- In3AsTe6 in P-1: Boltzmann equation in r²SCAN+rVV10 share of the lattice thermal conductivity that is tunnelling between modes at 300 K by the Boltzmann equation in r2SCAN 16.33 %, mean width of the phonons, as a share of their frequency, at 300 K by the Boltzmann equation in r2SCAN 3.91 %, mean lattice thermal conductivity at 300 K by the Boltzmann equation in r2SCAN 0.76 W/(m K), mean lattice thermal conductivity in r2SCAN with dispersion forces at 300 K in grains of 20 nm 0.455 W/(m K)
- Ho3VO6 in R-3: Boltzmann equation in r²SCAN share of the lattice thermal conductivity that is tunnelling between modes at 300 K by the Boltzmann equation in r2SCAN 13.29 %, mean width of the phonons, as a share of their frequency, at 300 K by the Boltzmann equation in r2SCAN 2.87 %
- Li$_{2}$HgSiTe$_{4}$ in I$\bar{4}$2m, tetragonal: Boltzmann equation in r²SCAN share of the lattice thermal conductivity that is tunnelling between modes at 300 K by the Boltzmann equation in r2SCAN 5.13 %, ratio of the best direction's lattice thermal conductivity to the worst's at 300 K by the Boltzmann equation in r2SCAN 1.42, lattice thermal conductivity in its worst direction at 300 K by the Boltzmann equation in r2SCAN 1.20 W/(m K), mean width of the phonons, as a share of their frequency, at 300 K by the Boltzmann equation in r2SCAN 2.96 %, mean lattice thermal conductivity in r2SCAN at 300 K 1.5 W/(m K)
- Cu$_{2}$CdSiTe$_{2}$Se$_{2}$ in Fmm2, orthorhombic: Boltzmann equation in r²SCAN+rVV10 share of the lattice thermal conductivity that is tunnelling between modes at 300 K by the Boltzmann equation in r2SCAN 3.00 %, ratio of the best direction's lattice thermal conductivity to the worst's at 300 K by the Boltzmann equation in r2SCAN 1.23, lattice thermal conductivity in its worst direction at 300 K by the Boltzmann equation in r2SCAN 2.79 W/(m K), mean width of the phonons, as a share of their frequency, at 300 K by the Boltzmann equation in r2SCAN 2.80 %, mean lattice thermal conductivity in r2SCAN with dispersion forces at 300 K 3.19 W/(m K)
- Sc2TeS2 in P-3m1: Boltzmann equation in r²SCAN+rVV10 share of the lattice thermal conductivity that is tunnelling between modes at 300 K by the Boltzmann equation in r2SCAN 9.00 %, ratio of the best direction's lattice thermal conductivity to the worst's at 300 K by the Boltzmann equation in r2SCAN 1.28, lattice thermal conductivity in its worst direction at 300 K by the Boltzmann equation in r2SCAN 1.75 W/(m K), mean width of the phonons, as a share of their frequency, at 300 K by the Boltzmann equation in r2SCAN 4.80 %, mean lattice thermal conductivity in r2SCAN with dispersion forces at 300 K 1.91 W/(m K)
- Ga2Al2GeO8 in C2/m: Boltzmann equation in r²SCAN share of the lattice thermal conductivity that is tunnelling between modes at 300 K by the Boltzmann equation in r2SCAN 1.48 %, ratio of the best direction's lattice thermal conductivity to the worst's at 300 K by the Boltzmann equation in r2SCAN 2.63, lattice thermal conductivity in its worst direction at 300 K by the Boltzmann equation in r2SCAN 13.43 W/(m K), mean width of the phonons, as a share of their frequency, at 300 K by the Boltzmann equation in r2SCAN 0.96 %, mean lattice thermal conductivity at 300 K by the Boltzmann equation in r2SCAN 22.36 W/(m K), mean lattice thermal conductivity in r2SCAN at 300 K in grains of 20 nm 6.78 W/(m K)
- HgIn$_{2}$GeAs$_{4}$ in I$\bar{4}$2m, tetragonal: Boltzmann equation in r²SCAN+rVV10 share of the lattice thermal conductivity that is tunnelling between modes at 300 K by the Boltzmann equation in r2SCAN 1.95 %, mean width of the phonons, as a share of their frequency, at 300 K by the Boltzmann equation in r2SCAN 1.43 %
- Ba3(AsO4)2 in R-3m: Boltzmann equation in r²SCAN share of the lattice thermal conductivity that is tunnelling between modes at 300 K by the Boltzmann equation in r2SCAN 18.94 %, ratio of the best direction's lattice thermal conductivity to the worst's at 300 K by the Boltzmann equation in r2SCAN 1.22, lattice thermal conductivity in r2SCAN at 300 K in the worst direction 1.34 W/(m K), mean width of the phonons, as a share of their frequency, at 300 K by the Boltzmann equation in r2SCAN 4.46 %, mean lattice thermal conductivity at 300 K by the Boltzmann equation in r2SCAN 1.44 W/(m K)
- CoPt$_{3}$O$_{6}$ in Cmmm, orthorhombic: Boltzmann equation in r²SCAN share of the lattice thermal conductivity that is tunnelling between modes at 300 K by the Boltzmann equation in r2SCAN 0.73 %, mean width of the phonons, as a share of their frequency, at 300 K by the Boltzmann equation in r2SCAN 1.05 %
- Mg$_{2}$ScCr$_{3}$Se$_{8}$ in R$\bar{3}$m, rhombohedral: Boltzmann equation in r²SCAN share of the lattice thermal conductivity that is tunnelling between modes at 300 K by the Boltzmann equation in r2SCAN 1.97 %, mean width of the phonons, as a share of their frequency, at 300 K by the Boltzmann equation in r2SCAN 0.74 %
- CdSe in P3$_{2}$21, trigonal: Boltzmann equation in r²SCAN+rVV10 share of the lattice thermal conductivity that is tunnelling between modes at 300 K by the Boltzmann equation in r2SCAN 31.04 %, ratio of the best direction's lattice thermal conductivity to the worst's at 300 K by the Boltzmann equation in r2SCAN 1.12, lattice thermal conductivity in its worst direction at 300 K by the Boltzmann equation in r2SCAN 0.70 W/(m K), mean width of the phonons, as a share of their frequency, at 300 K by the Boltzmann equation in r2SCAN 7.32 %, mean lattice thermal conductivity at 300 K by the Boltzmann equation in r2SCAN 0.73 W/(m K) [expt.: CdSe (wurtzite, P63mc): thermal conductivity 0.09 W/(cm K) (300 K)]
- dolomite CaMg(CO3)2 in R-3: Boltzmann equation in r²SCAN+rVV10 share of the lattice thermal conductivity that is tunnelling between modes at 300 K by the Boltzmann equation in r2SCAN 5.34 %, ratio of the best direction's lattice thermal conductivity to the worst's at 300 K by the Boltzmann equation in r2SCAN 1.23, lattice thermal conductivity in r2SCAN with dispersion forces at 300 K in the worst direction 6.43 W/(m K), mean width of the phonons, as a share of their frequency, at 300 K by the Boltzmann equation in r2SCAN 1.72 %, mean lattice thermal conductivity at 300 K by the Boltzmann equation in r2SCAN 7.42 W/(m K) [expt.: thermal conductivity 5.51 W/(m K) (dolomite, average over directions)]
- MgZn$_{2}$Se$_{3}$ in Imm2, orthorhombic: Boltzmann equation in r²SCAN+rVV10 share of the lattice thermal conductivity that is tunnelling between modes at 300 K by the Boltzmann equation in r2SCAN 0.80 %, ratio of the best direction's lattice thermal conductivity to the worst's at 300 K by the Boltzmann equation in r2SCAN 1.16, lattice thermal conductivity in its worst direction at 300 K by the Boltzmann equation in r2SCAN 12.81 W/(m K), mean width of the phonons, as a share of their frequency, at 300 K by the Boltzmann equation in r2SCAN 0.90 %, mean lattice thermal conductivity at 300 K by the Boltzmann equation in r2SCAN 13.51 W/(m K) [expt.: MgZn2Se3 (alloy, P63mc): thermal conductivity 2.287 W/(m K) (295 K, photopyroelectric calorimetry)]
- La$_{3}$AlTe$_{6}$ in Cmc2$_{1}$, orthorhombic: Boltzmann equation in r²SCAN+rVV10 share of the lattice thermal conductivity that is tunnelling between modes at 300 K by the Boltzmann equation in r2SCAN 7.62 %, ratio of the best direction's lattice thermal conductivity to the worst's at 300 K by the Boltzmann equation in r2SCAN 1.22, lattice thermal conductivity in its worst direction at 300 K by the Boltzmann equation in r2SCAN 1.36 W/(m K), mean width of the phonons, as a share of their frequency, at 300 K by the Boltzmann equation in r2SCAN 1.23 %, mean lattice thermal conductivity at 300 K by the Boltzmann equation in r2SCAN 1.52 W/(m K)
- ZrIrBi in F$\bar{4}$3m, cubic: Boltzmann equation in r²SCAN share of the lattice thermal conductivity that is tunnelling between modes at 300 K by the Boltzmann equation in r2SCAN 0.28 %, ratio of the best direction's lattice thermal conductivity to the worst's at 300 K by the Boltzmann equation in r2SCAN 1.00, lattice thermal conductivity in its worst direction at 300 K by the Boltzmann equation in r2SCAN 12.53 W/(m K), mean width of the phonons, as a share of their frequency, at 300 K by the Boltzmann equation in r2SCAN 0.48 %, mean lattice thermal conductivity in r2SCAN at 300 K 12.5 W/(m K)
- SrIn$_{2}$O$_{4}$ in P2$_{1}$/c, monoclinic: Boltzmann equation in r²SCAN share of the lattice thermal conductivity that is tunnelling between modes at 300 K by the Boltzmann equation in r2SCAN 58.00 %, mean width of the phonons, as a share of their frequency, at 300 K by the Boltzmann equation in r2SCAN 5.95 %
- Sm6NpO12 in R-3: Boltzmann equation in r²SCAN share of the lattice thermal conductivity that is tunnelling between modes at 300 K by the Boltzmann equation in r2SCAN 8.62 %, mean width of the phonons, as a share of their frequency, at 300 K by the Boltzmann equation in r2SCAN 2.02 %
- In$_{2}$GeS in I$\bar{4}$2d, tetragonal: Boltzmann equation in r²SCAN share of the lattice thermal conductivity that is tunnelling between modes at 300 K by the Boltzmann equation in r2SCAN 1.53 %, ratio of the best direction's lattice thermal conductivity to the worst's at 300 K by the Boltzmann equation in r2SCAN 1.04, lattice thermal conductivity in its worst direction at 300 K by the Boltzmann equation in r2SCAN 7.80 W/(m K), mean width of the phonons, as a share of their frequency, at 300 K by the Boltzmann equation in r2SCAN 1.02 %, mean lattice thermal conductivity at 300 K by the Boltzmann equation in r2SCAN 8.03 W/(m K), mean lattice thermal conductivity in r2SCAN at 300 K in grains of 20 nm 1.96 W/(m K)
- CaWO$_{4}$ in I4$_{1}$/a, tetragonal: Boltzmann equation in r²SCAN share of the lattice thermal conductivity that is tunnelling between modes at 300 K by the Boltzmann equation in r2SCAN 12.74 %, ratio of the best direction's lattice thermal conductivity to the worst's at 300 K by the Boltzmann equation in r2SCAN 1.10, lattice thermal conductivity in its worst direction at 300 K by the Boltzmann equation in r2SCAN 2.65 W/(m K), mean width of the phonons, as a share of their frequency, at 300 K by the Boltzmann equation in r2SCAN 2.76 %, mean lattice thermal conductivity at 300 K by the Boltzmann equation in r2SCAN 2.84 W/(m K) [expt.: thermal conductivity 4.6 W/(m K) (single crystal)]
- HgZnSn$_{2}$As$_{4}$ in I$\bar{4}$, tetragonal: Boltzmann equation in r²SCAN+rVV10 share of the lattice thermal conductivity that is tunnelling between modes at 300 K by the Boltzmann equation in r2SCAN 1.74 %, mean width of the phonons, as a share of their frequency, at 300 K by the Boltzmann equation in r2SCAN 1.36 %
- La3AlO6 in Cmc21: Boltzmann equation in r²SCAN share of the lattice thermal conductivity that is tunnelling between modes at 300 K by the Boltzmann equation in r2SCAN 12.51 %, ratio of the lattice thermal conductivity in r2SCAN at 300 K in the best direction to that in the worst 1.84, lattice thermal conductivity in r2SCAN at 300 K in the worst direction 2.26 W/(m K), mean width of the phonons, as a share of their frequency, in r2SCAN at 300 K 2.5 %, mean lattice thermal conductivity at 300 K by the Boltzmann equation in r2SCAN 3.09 W/(m K)
- Sr$_{3}$Si$_{2}$As$_{4}$ in C2/c, monoclinic: Boltzmann equation in r²SCAN share of the lattice thermal conductivity that is tunnelling between modes at 300 K by the Boltzmann equation in r2SCAN 6.40 %, ratio of the best direction's lattice thermal conductivity to the worst's at 300 K by the Boltzmann equation in r2SCAN 1.44, lattice thermal conductivity in its worst direction at 300 K by the Boltzmann equation in r2SCAN 2.66 W/(m K), mean width of the phonons, as a share of their frequency, at 300 K by the Boltzmann equation in r2SCAN 1.04 %, mean lattice thermal conductivity in r2SCAN at 300 K 3.2 W/(m K)
- Zn$_{2}$PN$_{3}$ in Cmc2$_{1}$, orthorhombic: Boltzmann equation in r²SCAN share of the lattice thermal conductivity that is tunnelling between modes at 300 K by the Boltzmann equation in r2SCAN 0.64 %, ratio of the best direction's lattice thermal conductivity to the worst's at 300 K by the Boltzmann equation in r2SCAN 1.26, lattice thermal conductivity in its worst direction at 300 K by the Boltzmann equation in r2SCAN 26.75 W/(m K), mean width of the phonons, as a share of their frequency, at 300 K by the Boltzmann equation in r2SCAN 1.06 %, mean lattice thermal conductivity at 300 K by the Boltzmann equation in r2SCAN 29.96 W/(m K)
- Cd$_{4}$BeTe$_{5}$ in I$\bar{4}$, tetragonal: Boltzmann equation in r²SCAN share of the lattice thermal conductivity that is tunnelling between modes at 300 K by the Boltzmann equation in r2SCAN 2.24 %, ratio of the best direction's lattice thermal conductivity to the worst's at 300 K by the Boltzmann equation in r2SCAN 1.16, lattice thermal conductivity in its worst direction at 300 K by the Boltzmann equation in r2SCAN 3.48 W/(m K), mean width of the phonons, as a share of their frequency, at 300 K by the Boltzmann equation in r2SCAN 1.33 %, mean lattice thermal conductivity at 300 K by the Boltzmann equation in r2SCAN 3.86 W/(m K), mean lattice thermal conductivity in r2SCAN at 300 K in grains of 20 nm 0.846 W/(m K)